{"compound": "rhombohedral GeTe", "method": "PET-OMAD, Reuss's bound at 300 K, on a structure that the potential relaxed and DFT didn't", "bulk modulus [GPa]": 37, "experiment": "bulk modulus 38.7 GPa (rhombohedral, ceramic, 300 K, derived from ultrasonic sound velocities)"}
{"compound": "Cs2Rb3AuP2", "space_group": "No. 194", "system": "Au-197 Moessbauer spectrometry", "method": "r2SCAN+rVV10", "Mössbauer quadrupole splitting of gold [mm/s]": -6.65, "Vzz(Au) [×10²¹ V/m²]": -62.7, "quadrupole asymmetry parameter for gold": 0.00}
{"compound": "MgTaIr2", "space_group": "No. 47", "method": "r²SCAN", "Vzz(Ir) [×10²¹ V/m²]": 16.3, "quadrupole asymmetry parameter for iridium": 0.59, "Ir NQCC (absolute value) [MHz]": 322, "highest-frequency Ir NQR line [MHz]": 170}
{"compound": "Ni4Pd2Pt", "space_group": "Cmmm", "method": "r2SCAN with spin–orbit coupling", "orbital moment per Pd atom (M ∥ a) [μB]": 0.025, "orbital moment per Pt atom (M ∥ a) [μB]": 0.076, "orbital magnetic moment of palladium with spins along c [μB]": 0.023, "orbital magnetic moment of platinum with spins along c [μB]": 0.078}
{"compound": "V2Rh3Pt3", "space_group": "No. 187", "method": "r²SCAN", "Vzz(Pt) [×10²¹ V/m²]": 4.22, "quadrupole asymmetry parameter for platinum": 0.74}
{"compound": "CaRhIrGa2", "space_group": "No. 129", "system": "Ir-193 Moessbauer spectrometry", "method": "r²SCAN", "Mössbauer quadrupole splitting of iridium [mm/s]": -0.75, "Vzz(Ir) [×10²¹ V/m²]": -4.86, "quadrupole asymmetry parameter for iridium": 0.00}
{"compound": "AuGeSi", "space_group": "Amm2", "system": "197Au Mössbauer spectrum", "method": "r²SCAN", "Mössbauer quadrupole splitting of gold [mm/s]": 5.40, "Vzz(Au) [×10²¹ V/m²]": 45.2, "quadrupole asymmetry parameter for gold": 0.90}
{"compound": "NbS2", "space_group": "R-3m", "method": "r2SCAN+rVV10", "luminous transmittance T_lum for a 10 nm thin film [%]": 57}
{"compound": "Rb3Cu2PdCl9", "space_group": "No. 164", "method": "HSE06", "calculated E_gap [eV]": 0.1}
{"compound": "Sc4IrIn3", "space_group": "No. 123", "method": "r²SCAN", "Vzz(Ir) [×10²¹ V/m²]": 6.22, "quadrupole asymmetry parameter for iridium": 0.00, "Ir NQCC (absolute value) [MHz]": 123, "highest-frequency Ir NQR line [MHz]": 61.4}
{"compound": "SrPd2GaSn", "space_group": "P4/nmm", "method": "r²SCAN", "K/G": 5.95, "longitudinal speed of sound [km s⁻¹]": 3.68, "sound velocity vT (shear mode) [km s⁻¹]": 1.36, "Debye-averaged speed of sound [km s⁻¹]": 1.55}
{"compound": "CaHfZn", "space_group": "No. 129", "method": "r²SCAN", "calcium 3d density of states at the Fermi energy per eV per calcium atom": 0.51, "hafnium 5d density of states at the Fermi energy per eV per hafnium atom": 0.90, "zinc 3d density of states at the Fermi energy per eV per zinc atom": 0.011}
{"compound": "NiAuZn", "space_group": "P21/m", "system": "197Au Mössbauer spectrum", "method": "r²SCAN", "Mössbauer quadrupole splitting of gold [mm/s]": 0.97, "Vzz(Au) [×10²¹ V/m²]": 8.87, "quadrupole asymmetry parameter for gold": 0.40}
{"compound": "MnAuBr6", "space_group": "No. 12", "method": "r2SCAN+U+rVV10", "Au NQCC (absolute value) [MHz]": 61.4, "highest-frequency Au NQR line [MHz]": 30.7}
{"compound": "Zn4In2O7", "space_group": "No. 194", "method": "r2SCAN with spin–orbit coupling", "remark": "The undoped crystal's own electrons and holes change the coefficient by 10 μV/K or more up to 10¹⁸ per cm³ at 900 K, and the second set's often at heavier doping and lower temperature too. Those values hang on the gap, and on giving electrons and holes the same relaxation time. r2SCAN usually makes a gap too narrow", "intrinsic carrier concentration at 600 K [cm^-3]": 1.4e+15}
{"compound": "Cu2SnTe3", "space_group": "No. 44", "method": "r2SCAN+rVV10", "RMS atomic displacement (Te, a axis, 298 K) [Å]": 0.113, "rms displacement of Te along the b axis at 298 K [Å]": 0.109, "298 K rms displacement ⟨u_c²⟩^(1/2) of tellurium atoms [Å]": 0.111}
{"compound": "Ba3GdRu2O9", "space_group": "P63/mmc", "method": "r²SCAN", "magnetic ordering temperature in the mean-field approximation [K]": 413, "Weiss temperature θW [K]": -18}
{"compound": "BaSrAuGeSi2", "space_group": "No. 69", "method": "r²SCAN", "quadrupole asymmetry parameter for silicon": 0.36}
{"compound": "In2Ga3As3S3", "space_group": "No. 25", "method": "r2SCAN+rVV10", "RMS atomic displacement (As, a axis, 298 K) [Å]": 0.093, "rms displacement of As along the b axis at 298 K [Å]": 0.097, "298 K rms displacement ⟨u_c²⟩^(1/2) of arsenic atoms [Å]": 0.098, "RMS atomic displacement (S, a axis, 298 K) [Å]": 0.163, "rms displacement of S along the b axis at 298 K [Å]": 0.110, "298 K rms displacement ⟨u_c²⟩^(1/2) of sulfur atoms [Å]": 0.115}
{"compound": "KCu4F8", "space_group": "No. 12", "method": "HSE06", "size of the largest magnetic moment inside any copper atomic sphere [μB]": 0.67}
{"compound": "Ba5TaN4F2", "space_group": "No. 38", "method": "r²SCAN", "magnetic moment [μB/atom]": 0.0}
{"compound": "Fe2As", "space_group": "No. 129", "method": "r2SCAN with spin–orbit coupling", "MAE per unit volume [MJ/m³]": -1.13, "magnetic anisotropy energy (MAE) [meV per magnetic atom]": -0.15}
{"compound": "Cs3(B12H12)Br", "space_group": "No. 166", "system": "calculated at 300 K", "method": "r²SCAN", "frequency at 50% cumulative lattice thermal conductivity for 100 nm grains [cm⁻¹]": 31, "frequency at 90% cumulative lattice thermal conductivity for 100 nm grains [cm⁻¹]": 60}
{"compound": "UV2Se6", "space_group": "No. 12", "method": "HSE06", "calculated E_gap [eV]": 0.9}
{"compound": "RhAuGe2", "space_group": "No. 166", "method": "r²SCAN", "Vzz(Rh) [×10²¹ V/m²]": -0.12, "Vzz(Au) [×10²¹ V/m²]": -30.3, "quadrupole asymmetry parameter for gold": 0.00, "Au NQCC (absolute value) [MHz]": 400, "highest-frequency Au NQR line [MHz]": 200}
{"compound": "CeSiO4", "space_group": "I41/amd", "system": "electrons", "method": "HSE06 with spin–orbit coupling", "remark": "The electrons are so heavy that they may hop rather than move in bands, which the calculation assumes", "thermopower at 900 K for a doping level of 1e+18 cm⁻³ [μV K⁻¹]": -919, "thermopower at 900 K for a doping level of 1e+19 cm⁻³ [μV K⁻¹]": -720, "thermopower at 900 K for a doping level of 1e+20 cm⁻³ [μV K⁻¹]": -522, "thermopower at 900 K for a doping level of 1e+21 cm⁻³ [μV K⁻¹]": -323}
{"compound": "Ga2GeSe", "space_group": "No. 122", "method": "r²SCAN", "298 K rms displacement ⟨u_c²⟩^(1/2) of gallium atoms [Å]": 0.103, "√⟨u_⊥c²⟩ of Ga at 298 K [Å]": 0.103, "298 K rms displacement ⟨u_c²⟩^(1/2) of germanium atoms [Å]": 0.094, "√⟨u_⊥c²⟩ of Ge at 298 K [Å]": 0.096, "298 K rms displacement ⟨u_c²⟩^(1/2) of selenium atoms [Å]": 0.092, "√⟨u_⊥c²⟩ of Se at 298 K [Å]": 0.091}
{"compound": "BaPt2Ga5", "space_group": "No. 71", "method": "r²SCAN", "Vzz(Pt) [×10²¹ V/m²]": 2.30, "quadrupole asymmetry parameter for platinum": 0.17}
{"compound": "Ti3Cu2Au2", "space_group": "I4/mmm", "method": "r²SCAN", "Au NQCC (absolute value) [MHz]": 224, "highest-frequency Au NQR line [MHz]": 112}
{"compound": "MoTe2/BiTeI bilayer", "method": "HSE06 with a spin-orbit shift", "remark": "unreliable, as it has next to no gap", "calculated bandgap of BiTeI [eV]": 0.974, "calculated bandgap of MoTe2 [eV]": 1.367}
{"compound": "BiGaTeO6", "space_group": "No. 149", "system": "Mg(Ga), at the chemical potential limit most favorable to the defect", "method": "r2SCAN with HSE06 band edges", "formation energy with the Fermi level at midgap [eV]": -0.16}
{"compound": "Ge2As2Se5", "space_group": "No. 164", "system": "conduction-band electrons", "method": "r2SCAN with spin–orbit coupling", "remark": "The undoped crystal's own electrons and holes change the coefficient by 10 μV/K or more up to 10¹⁸ per cm³ at 600 K and up to 10¹⁹ at 900 K, and the second set's often at heavier doping and lower temperature too. Those values hang on the gap, and on giving electrons and holes the same relaxation time. r2SCAN usually makes a gap too narrow. HSE06 gives these bands a gap of 0.70 eV", "thermopower at 900 K for a doping level of 1e+18 cm⁻³ [μV K⁻¹]": -24}